Calculated properties

| compound | space group | system | method | remark | result | experimental value |
|---|---|---|---|---|---|---|
| YTaO4 | I-4m2 | - | PBEsol | - | atomic volume 15 A^3/atom | YTaO4 (P2/c): volume 12.21 Å³/atom (diffraction) |
| LuCsSe2 | R-3m, #166 | - | PBEsol | - | atomic volume 30 A^3/atom | - |
| InAuSe2 | - | freestanding sheet | PBE+D3 | doubtful | electron work function 4.3 eV | - |
| MnPtTe2 | Pmma | - | PBEsol | - | density of states N(E) averaged over approximately EF ± 0.4 eV 0.721 states/eV per atom; spin polarisation near the Fermi level -18.73 %; largest on-site spin moment 3.134 μB | - |